Hf₄Mo (R-3m, #166) by DFT-r2SCAN → mean atomic volume 20.6 Å³ per atom
Mg₂Ge₂P₃As (Pm, #6), P1 ordering, 58% unlike pairs by DFT-PBEsol → mean atomic volume 22.8 Å³ per atom
RuNi₂Pt₂Pd (P4/mmm, #123) by DFT-PBEsol → mean atomic volume 13.2 Å³ per atom
K₃Ag₂AuAs₂ (C2/m, #12), +2.4% biaxial strain parallel to (001) by PET-OMat-S (machine-learned potential) → mean atomic volume 29.8 Å³ per atom
Sr₃Ta₂TiO₉ (P-3m1, #164), -1.6% uniaxial deformation along [11-20] by DFT-r2SCAN → mean atomic volume 12.7 Å³ per atom
CuSb₂Se₆ (C2/m, #12) by rev-vdW-DF2 → mean atomic volume 25.1 Å³ per atom
RuCu₃Al₆ (P3m1, #156) by PET-MAD-S 1.6 (machine-learned potential) → mean atomic volume 14.8 Å³ per atom
Mn₃Fe₃PtCo (P4mm, #99), +0.75% biaxial strain parallel to (001) by SevenNet-l3i5 (machine-learned potential) → mean atomic volume 11.9 Å³ per atom
Ca₄GeTe₂S₃ (C2, #5) by DFT-PBEsol → mean atomic volume 25.6 Å³ per atom
C₃H₆N₈ (P-1, #2), at 1 gigapascals by HSE06+D3(BJ) (remark: doubtful: the cell isn't fully relaxed) → mean atomic volume 8.2 Å³ per atom [experiment: C3H6N8 (P-1) at ambient pressure: volume = 8.57 Å³/atom (150 K, diffraction)]
CdInSbTe (R3m, #160) by SG4 → mean atomic volume 34.4 Å³ per atom
GdCoPbSi2 (Aem2), at 10 GPa by DFT-PBEsol → mean atomic volume 17.0 Å³ per atom
double perovskite Sr₂CuTeO₆ by DFT-PBEsol → mean atomic volume 12.5 Å³ per atom [experiment: volume = 12.49 Å³/atom (diffraction)]
Hf₃TiO₈ (R-3m, #166), at 4 gigapascals by DFT-r2SCAN → mean atomic volume 10.1 Å³ per atom
PuB6 (P4/mmm) by DFT-PBEsol → mean atomic volume 9.7 Å³ per atom [experiment: PuB6 (Pm-3m): volume = 10.14 Å³/atom (diffraction)]
CaLa₂O₄ (Fd-3m, #227) by SCAN → mean atomic volume 18.5 Å³ per atom